Computed values

HSE06+D3 gives HgI (mercury(I) iodide) (I4/mmm) a volume of 37 Å³ per atom. As measured, HgI (I4/mmm) has a volume of 34.92 Å³/atom (150 K, diffraction).